Computed values

KNaLi2Se2 [P4mm, tetragonal]
functional: PET-MAD-S 1.6 (machine-learned potential)
average volume per atom: 22.5 A^3/atom

InGa2PBi2 [I-4m2]
functional: r²SCAN
average volume per atom: 29.6 A^3/atom

Cd2SnSiAs4 [I-4, tetragonal]
functional: HISS
average volume per atom: 25.6 A^3/atom

CsRbCaClI3 [Imm2]
functional: PET-MAD-S 1.6 (machine-learned potential)
average volume per atom: 45.2 A^3/atom

Ag2GeTe2S [Cmc2_1, orthorhombic]
functional: vdW-DF2
average volume per atom: 31.9 A^3/atom

Sb2O2Se [I4/mmm, tetragonal]
functional: SCAN
average volume per atom: 16.8 A^3/atom

Y4Te3Se2S2 [C2, monoclinic]
functional: TM
average volume per atom: 28.2 A^3/atom

Cu2GeTe3 [P31m]
functional: r²SCAN
average volume per atom: 27.0 A^3/atom

YAuS2 [C2/m, monoclinic]
functional: PBEsol
average volume per atom: 26.0 A^3/atom

CsYO2 [P6_3/mmc, hexagonal]
functional: PBEsol
average volume per atom: 17.9 A^3/atom

Hf2CoSn3 [Cmmm, orthorhombic]
functional: HSE06
average volume per atom: 23.0 A^3/atom

Cu2HgSiSeTe3 [Cm, monoclinic]
functional: BEEF-vdW
average volume per atom: 28.2 A^3/atom

Pd2In3 [P-3m1, trigonal], -1.2% uniaxial strain parallel to [0001]
functional: r²SCAN
average volume per atom: 19.9 A^3/atom

TaNb3Ni2 [Amm2], -2.4% biaxial strain in the (100) plane
functional: r²SCAN
average volume per atom: 15.3 A^3/atom

SnZn4Te5 [Imm2, orthorhombic]
functional: HSE06
average volume per atom: 31.8 A^3/atom

InSbSSe2 [P3m1]
functional: r²SCAN+rVV10
average volume per atom: 25.4 A^3/atom

LaNi2Si [Pmmn, orthorhombic]
functional: PET-OMat-S (machine-learned potential)
average volume per atom: 17.6 A^3/atom
observed: LaNi2Si (R-3m): volume 17.63 Å³/atom (293 K, diffraction)

LaAuGa6 [P4/mmm], -1% biaxial strain in the (100) plane
functional: r²SCAN
average volume per atom: 19.5 A^3/atom

MgIr2Ga [P4/mmm]
functional: LDA
average volume per atom: 13.8 A^3/atom

CsAgBr2 [P4/nmm, tetragonal]
functional: MACE-MPA-0+D3(BJ) (machine-learned potential)
average volume per atom: 35.8 A^3/atom
observed: CsAgBr2 (Cmcm): volume 33.86 Å³/atom (diffraction)

Al2AsSb [P-4m2], -1% uniaxial strain along [110]
functional: r²SCAN
average volume per atom: 26.0 A^3/atom

Pd2Au2Al [I4/mmm, tetragonal]
functional: PBEsol
average volume per atom: 15.3 A^3/atom

Mo2CuAl [P4/mmm, tetragonal]
functional: PET-OMat-S (machine-learned potential)
average volume per atom: 14.6 A^3/atom

GaAl2N3 [I4/mmm, tetragonal], (001) in-plane biaxial strain of +1.6%
functional: PET-OMAD-S (machine-learned potential)
average volume per atom: 8.8 A^3/atom